Computed values

- PbSnO3 [Cmcm], on the lattice of PbGeO3: PBE+D3(BJ) lowest zone-center optical phonon frequency (negative if imaginary) 54.43 cm⁻¹
- WTe2, 2D sheet, in-plane ε_xx = ε_yy = +2%: WC ionization potential (IP) 4.91 eV
- PtPdSi [Amm2]: PET-MAD-S 1.6 (machine-learned potential) lowest zone-center optical phonon frequency (negative if imaginary) 43.96 cm⁻¹
- PrRh3C2 [P6/mmm]: LDA (remark: doubtful) electronic density of states near the Fermi level (within about 0.2 eV) 1.970 states/eV per atom
- Co2Ni2Ag [R-3m]: GGA-PBEsol theoretical density 9.662 g/cm³, average nearest-neighbor distance 2.441 Å, cell parameter a 2.555 Å, length of lattice vector c 31.29 Å, average Ag-site bond length (12 nearest neighbors) 2.648 Å
- As4S3Te3 [P2/m]: PBE+D3(BJ) theoretical density 5.527 g/cm³, average nearest-neighbor distance 2.581 Å, cell parameter a 6.469 Å, length of lattice vector b 3.828 Å, length of lattice vector c 9.571 Å, lattice parameter β (conventional cell) 99.23 deg
- Mn2ZrTiO6 [R3], under biaxial strain of +1.2% in the (0001) plane: rigid-ion Morse (force field) (remark: not the ground state) cell volume per atom 11.9 Å³ per atom
- TaVMoP3 [P-6]: GGA-PBEsol c-axis resistivity scaling figure of merit (ρ_0λ) 15.29 10⁻¹⁶ Ω m²
- CdZn3Se2Te2 [Pm], under biaxial strain of +1.2% in the (001) plane: GGA-PBEsol (remark: doubtful) harmonic average of the effective mass of holes over crystal directions 0.456 m0
- ScGa3Al2N6 [P3m1]: GGA-PBEsol computed energy band gap 2.62 eV
- MoRu [Pm-3m]: vdW-DF-cx (remark: doubtful) cell volume per atom 14.8 Å³ per atom
- Fe5CdO8 [F-43m]: GGA-PBE magnetic moment per atom 1.00 μ_B/atom
- YInN2 [R-3m]: GGA-PBEsol shear modulus (VRH average) 86.08 GPa, VRH Young's modulus 221.4 GPa, single-crystal elastic constant C11 327.6 GPa, single-crystal elastic constant C12 110.2 GPa, single-crystal elastic constant C13 94.22 GPa
- MgSnN2 [R3m]: PW91 incompressibility 107 GPa
- Al2SeS [P-6m2], under biaxial strain of +1.5% in the (0001) plane: HSE06@PBE computed min. direct gap 2.910 eV
- KFeSe2 [C2/c]: GGA-PBEsol cell parameter a 7.119 Å, length of lattice vector b 11.53 Å, length of lattice vector c 5.424 Å, theoretical density 4.091 g/cm³, average nearest-neighbor distance 2.566 Å, lattice parameter β (conventional cell) 112.7 deg
- LaYH6O6 [P-6], under biaxial strain of +1.2% in the (0001) plane: PET-OMat-S (machine-learned potential) cell volume per atom 9.8 Å³ per atom
- ScAl2B3N6 [Amm2], constrained to the GaAl2B3N6 lattice: LDA average electron effective mass 0.48 m0
- Ga3AlP2As2 [Pmm2], under uniaxial strain of -1% in the [001] direction: HSE06@PBE computed min. direct gap 1.864 eV
- AlGaP2 [P3m1]: GGA-PBEsol incompressibility 86 GPa
- cubic antiperovskite MgCNi3: GGA-PBE electronic density of states near the Fermi level (within about 0.2 eV) 0.882 states/eV per atom, intraband plasma frequency ω_p (isotropic average) 3.277 eV, ρ × λ (directional average) 11.57 10⁻¹⁶ Ω m²; vs observed: plasma energy = 2.11 eV (polycrystal, 300 K, Drude-Lorentz fit to infrared conductivity)
- YNi2Ge2 [I4/mmm]: GGA-PBEsol cell volume per atom 15.6 Å³ per atom
- NiAl5 [Amm2]: MACE-MPA-0 (machine-learned potential) cell volume per atom 14.9 Å³ per atom
- CoCdO3 [C2/c]: GGA-PBE cell parameter a 10.06 Å, length of lattice vector b 9.077 Å, length of lattice vector c 5.066 Å, theoretical density 6.315 g/cm³, average nearest-neighbor distance 1.908 Å, lattice parameter β (conventional cell) 93.83 deg